Calculated properties

- W2SiC [Imm2, orthorhombic]: HSE volume 12.6 Å³ per atom
- Ga3NPAs [Imm2, orthorhombic]: r²SCAN transverse speed of sound in a polycrystal 3.467 km/s, elastic Debye temperature 439.9 K
- Al4LiIr5 [P4/mmm, tetragonal], on the lattice of Ir5ZnAl4: LDA calculated band gap 0.00 eV
- Al3Ni2Sr [P6/mmm, hexagonal]: GGA-PBEsol elastic constant C33 150.8 GPa, elastic constant C44 61.81 GPa, Poisson's ratio (Hill average) 0.283, longitudinal speed of sound in a polycrystal 5.778 km/s, transverse speed of sound in a polycrystal 3.177 km/s, elastic Debye temperature 411.2 K
- Ni3Al2Si [P4/mmm]: LDA+SOC density of states within about 0.2 eV of the Fermi level 0.330 states/eV per atom
- AlGaNP [Cc, monoclinic]: mBJ mean electron effective mass 0.39 electron masses
- ZrCaP2O8 [C2/m, monoclinic]: r²SCAN volume 13.2 Å³ per atom
- chalcopyrite InAgSe2, -3% uniaxial strain along [110]: PET-OMAD-S (machine-learned potential) volume 27.1 Å³ per atom [expt.: unstrained InAgSe2 (I-42d): volume = 27.27 Å³/atom (diffraction)]
- CuZnSr2As2 [P-6m2, hexagonal]: HSE calculated band gap 0.00 eV
- zinc-blende ZnS [F-43m, cubic], +1% uniaxial strain along [001]: GGA-PBEsol static dielectric constant 9.0 [expt.: unstrained ZnS (F-43m): static permittivity = 8.32 (experimental value quoted from earlier work)]
- Pd5Tl [Cmmm]: r²SCAN density 12.77 g/cm³, mean distance to the nearest neighbour 2.779 Å, lattice constant a 3.984 Å, lattice constant b 11.82 Å, lattice constant c 4.068 Å, mean distance from the Pd site to its 12 nearest neighbours 2.824 Å
- CuPd2Fe [P4/mmm, tetragonal], +0.75% uniaxial strain along [001]: GGA-PBEsol (remark: without LO-TO splitting) highest zone-center phonon frequency 254 cm⁻¹